First-principles data

1. Ba3As2S8 (P-3m1, #164): HSE06 theoretical lowest direct bandgap 2.18 eV, theoretical band gap including spin-orbit coupling 2.18 eV
2. Bi2O2ICl (P4mm): HSE06 theoretical lowest direct bandgap 2.88 eV, theoretical band gap including spin-orbit coupling 1.89 eV, theoretical lowest direct energy gap with spin–orbit effects 2.17 eV; vs experiment: Bi2O2ICl (alloy, P4/nmm): band gap 1.86 eV (optical absorption edge)